Simulation summary

compound	space group	case	experiment	method	volume per atom [Å3/atom]
C18H12ClN3O3	No. 2	-	volume = 10.51 Å³/atom (293 K, diffraction)	HSE06+D3	10
CuCoRhF6	No. 149	spins parallel	-	DFT-PBEsol	12